Simulation summary

| Compound | Space group | Case | Method | Result | expt. |
|---|---|---|---|---|---|
| In<sub>5</sub>GaP<sub>5</sub>As | Pmm2 | neutral phosphorus vacancy (V<sub>P</sub>) (site 1 of 5), 24-atom supercell | DFT-HSE06 | calculated largest spacing between adjacent energy levels near the Fermi level 0.741 eV; calculated occupied-unoccupied gap 0.000 eV | - |
| Lu<sub>4</sub>V<sub>4</sub>SeO<sub>15</sub> | P1 | - | DFT-HSE06 | calculated largest spacing between adjacent energy levels near the Fermi level 2.279 eV; calculated occupied-unoccupied gap 2.279 eV | - |
| Cd<sub>4</sub>HgZnTe<sub>6</sub> | R3 | - | DD-r²SCANH | calculated largest spacing between adjacent energy levels near the Fermi level 1.495 eV; calculated occupied-unoccupied gap 1.495 eV | - |
| SrPb<sub>2</sub>Te<sub>3</sub> | P-3m1 | - | DFT-r2SCAN | calculated largest spacing between adjacent energy levels near the Fermi level 1.572 eV; calculated occupied-unoccupied gap 1.572 eV | - |
| MgHgSe<sub>2</sub> | Pna2<sub>1</sub> | gallium substituting for magnesium (Ga<sub>Mg</sub>), substitution level 1/8 | DFT-HSE06 | calculated largest spacing between adjacent energy levels near the Fermi level 1.449 eV; calculated occupied-unoccupied gap 0.000 eV | - |
| La<sub>2</sub>Cl<sub>5</sub>At | Pm | neutral astatine self-interstitial (At<sub>i</sub>), 32-atom supercell | DFT-HSE06 | calculated largest spacing between adjacent energy levels near the Fermi level 1.542 eV; calculated occupied-unoccupied gap 1.542 eV; total magnetic moment per cell 1 Bohr magnetons; largest single-site spin moment (m<sub>max</sub>) 0.512 Bohr magnetons | - |
| KLaS<sub>2</sub> | R-3m | - | GW (G0W0 from HSE06) | calculated largest spacing between adjacent energy levels near the Fermi level 4.460 eV; calculated occupied-unoccupied gap 4.460 eV | KLaS2 (R-3m): optical gap = 3.82 eV (at room temperature, from the photoluminescence excitation spectrum, on a lightly Eu-doped single crystal) |
| Rb<sub>2</sub>TeBr<sub>4</sub>I<sub>2</sub> | I4/m | chlorine substituting for bromine (Cl<sub>Br</sub>), substitution level 1/20 | revM06 | calculated largest spacing between adjacent energy levels near the Fermi level 4.192 eV; calculated occupied-unoccupied gap 4.192 eV | - |